DFT results

[MACE-MPA-0 (machine-learned potential)] Co₂BeGa (Fm3̄m): volume = 10 Å³/atom
[GGA-PBEsol] Mn₂Fe₂PtNi₃ (Amm2): longest distance from Mn to its first shell of neighbours = 2.655 Å
[GGA-PBE] Ag₄BaN₂ (I4₁/amd): density of states within about 0.4 eV of the Fermi level = 0.171 states/eV per atom
[GGA-PBE] Pb₂ZrSnO₆ (Fm3̄m): mean electron effective mass = 0.29 m_e
[GGA-PBEsol] CoPt₂Ni (Pmmm), +3% (100) biaxial strain: calculated band gap = 0.0 eV
[r2SCAN+rVV10] NbSi2 (Fm-3m): calculated band gap = 0.0 eV; vs experiment: NbSi2 (phase not stated): band gap = 0 eV (metallic, no gap)
[HSE06@PBE] Ba₂CaWO₆ (Fm3̄m), +0.8% (001) biaxial strain: calculated smallest direct gap = 4.652 eV; vs experiment: unstrained Ba2CaWO6 (I4/m): band gap = 3.6 eV (powder, diffuse reflectance)
[GGA-PBEsol] SnSi₂ (Imma): density = 3.990 g/cm³, mean distance to the nearest neighbour = 2.452 Å, lattice constant a = 4.046 Å, lattice constant b = 4.108 Å, lattice constant c = 17.51 Å, mean distance from the Sn site to its 4 nearest neighbours = 2.653 Å
[GGA-PBE] Sr₂RuNbO₆ (C2/m) (remark: doubtful: it includes the strain energy of another functional's geometry): formation energy = -2.4 eV/atom
[DFT-LDA] InGaAlSb₃ (Imm2): energy relative to the Cm (form 1) structure = 1.53 meV/atom
[GGA-PBEsol] CrFeBr6, sheet, -1.6% biaxial strain in its plane (remark: not the ground state): largest spin moment on one atom = 3.750 μB, energy relative to the unstrained cell = 2.588 meV/atom, mean in-plane stress, positive in tension = -0.597 N/m
[r2SCAN+SOC] Tl₆GaSb (P6̄m2): density of states within about 0.2 eV of the Fermi level = 0.447 states/eV per atom
[r²SCAN] TiCo₂Al (P4/mmm): density of states within about 0.2 eV of the Fermi level = 0.298 states/eV per atom, mean Fermi velocity = 4.591 10⁵ m/s, spin polarisation near the Fermi level = 94.64 %, shear modulus (Hill average) = 112.1 GPa, Young's modulus (Hill average) = 277.6 GPa, elastic constant C11 = 337.2 GPa
[GGA-PBEsol] Cd4SSeTe2 (P3m1), +2% uniaxial strain along [0001]: energy relative to the unstrained cell = 1.918 meV/atom, uniaxial stress, positive in tension = 1.075 GPa
[r²SCAN] rock salt BN: Poisson's ratio (Hill average) = 0.177; vs experiment: BN (cubic, F-43m): Poisson's ratio = 0.15
[MACE-MPA-0 (machine-learned potential)] LiSbZr₂O₆ (P4/mmm): formation energy = -2.4 eV/atom